Q: What does HSE06 give for GeIn2O7Sn [#8]?
A: The avg. distance from Ge to its 4 NNs is 1.751 angstrom and the avg. distance from Sn to its 4 NNs is 1.958 angstrom.

Q: What does LDA give for neutral V_N (site 2 of 4) in AlInN6Sc4 [#10] (supercell size: 24 atoms, reference: pure elements) (remark: doubtful: it includes the strain energy of another functional's geometry)?
A: The defect formation enthalpy ΔHf is 3.03 eV.

Task: estimate the evGW@r²SCAN result for Mo_Ti in ilmenite-type nickel(II) titanate (on 1 of 8 sublattice sites) (remark: not the ground state; doubtful).
Answer: theoretical maximum gap around the Fermi energy 1.724 eV and theoretical E_gap (HOMO-LUMO) 1.704 eV

Task: estimate the PBEsol result for Ge2RuZr2 [#127].
Answer: bulk modulus K 169 GPa

Q: What does LDA give for the B1 tantalum carbide (0 0 1) surface (4.4 Å thick film)?
A: The E_vac − EF is 3.75 eV.
Experiment gives it a work function of 4.3 eV ((001) face, experiment quoted from Aizawa).

Q: What does PBEsol give for α-quartz silica [#154]?
A: The volume per atom is 12.9 Å^3/atom.
In experiments on SiO2 (P3221), the volume is 13.03 Å³/atom (diffraction).

Task: estimate the PBEsol result for Ba7SrS8 [P-6m2].
Answer: formation energy from the elements -2.09 eV/atom

Task: estimate the PBEsol result for As substituting for Si (site 6 of 11) in SnSi11 [Pm] (1 in 22).
Answer: energy of substitution 0.27 eV